First-principles data

| crystal | symmetry | system | method | remark | result | lab value |
|---|---|---|---|---|---|---|
| CrFeB4 | P-6m2 | - | PBEsol | - | ΔE_f -0.31 eV/atom | - |
| rhombohedral Ni3S2 | - | -2.4% uniaxial strain along [11-20] | PBEsol | - | DOS near E_F (about ±0.2 eV) 0.385 states/eV per atom; strain energy per atom 3.749 meV/atom; uniaxial stress (+ tensile, − compressive) -3.741 GPa | - |
| Hf2TiS6 | C2/m | +2% biaxial strain in the (001) plane | r²SCAN+D3(BJ) | doubtful | strain energy per atom 8.810 meV/atom | - |
| InGaAsSb | Pm | - | rSCAN | doubtful: it includes the strain energy of another functional's geometry | energy per atom referenced to the Pmm2 atomic arrangement 4.475 meV/atom | - |
| HfTi2NiSi4 | Pm | at 10 GPa | PBEsol | - | V/N 13.7 A^3/atom | - |
| ordered Cd0.5Hg0.5S | R3m | - | LDA | - | V/N 24.6 A^3/atom | - |
| proustite (Ag3AsS3) | - | -3% uniaxial strain along [0001] | PBEsol | - | electron band mass 0.46 m0 | - |
| WSSe | R3m | at 1 GPa | LDA | - | theoretical energy band gap 0.71 eV | WSSe (R3m): optical gap = 1.77 eV (film, 1 layer, 295 K, micro-photoluminescence peak) |